DFT results

vdW-DF-cx run on LiVCoAl intermetallic in F-43m, No. 216, ε_biax = +2.4% in the (001) plane (remark: without LO-TO splitting) finished: highest zone-center phonon = 505 cm⁻¹
HSE06 run on In4Al3P6Sb in Cm (remark: without LO-TO splitting) finished: highest zone-center phonon = 435 cm⁻¹
HSE06 run on CdCN2 in I-42d, -1.5% biaxial strain in the (100) plane (remark: without LO-TO splitting) finished: highest zone-center phonon = 2106 cm⁻¹
r2SCAN+D3(BJ)-ATM run on yttrium gallium aluminum nitride YGaAl2N4 in Pmm2, No. 25, +3.6% axial strain in the [010] direction (remark: without LO-TO splitting) finished: highest zone-center phonon = 733 cm⁻¹
LDA run on rhodium bromide RhBr3 in C2/m, No. 12, at 1 GPa (remark: without LO-TO splitting) finished: highest zone-center phonon = 271 cm⁻¹
PBEsol run on LuZrTi2P2 in I4mm, -1.5% biaxial strain in the (001) plane (remark: without LO-TO splitting) finished: highest zone-center phonon = 369 cm⁻¹
PBEsol run on lanthanum zirconium bismuth oxide LaZrBiO6 in P312, No. 149, with the lattice vectors of LaZrSbO6 (remark: without LO-TO splitting) finished: highest zone-center phonon = 648 cm⁻¹
HSE06+D3 run on CS2 in Cmce, at 1.5 GPa (remark: without LO-TO splitting) finished: highest zone-center phonon = 1596 cm⁻¹; vs observed: CS2 (Cmce) at ambient pressure: highest zone-centre phonon = 1530 cm⁻¹ (ATR infrared)
HSE06 run on As3Se2 in R-3m, No. 166 (remark: doubtful: it relaxed to a cell whose proportions differ from the given one's by over 8%; without LO-TO splitting) finished: highest zone-center phonon = 297 cm⁻¹
r2SCAN+D3(BJ) run on AsP in P-3m1, No. 164, at 4 GPa (remark: without LO-TO splitting) finished: highest zone-center phonon = 434 cm⁻¹
PBEsol run on TaMoW2 intermetallic in P2/m, No. 10 (remark: without LO-TO splitting) finished: highest zone-center phonon = 240 cm⁻¹
r2SCAN run on HgZn3SeTe3 in R3m, No. 160, with the lattice vectors of HgZn3STe3 (remark: without LO-TO splitting) finished: highest zone-center phonon = 224 cm⁻¹
HSE06 run on CoNiCuSn2 intermetallic in P3m1, No. 156 (remark: without LO-TO splitting) finished: highest zone-center phonon = 265 cm⁻¹
PBEsol run on Ti2V2Pt intermetallic in I4/mmm, No. 139 (remark: without LO-TO splitting) finished: highest zone-center phonon = 309 cm⁻¹
PBEsol run on Si3GeSn2 in I-4m2, No. 119, ε_biax = +1% in the (001) plane (remark: without LO-TO splitting) finished: highest zone-center phonon = 357 cm⁻¹
PBEsol run on SrSnP2O8 in C2/m, No. 12 (remark: without LO-TO splitting) finished: highest zone-center phonon = 1176 cm⁻¹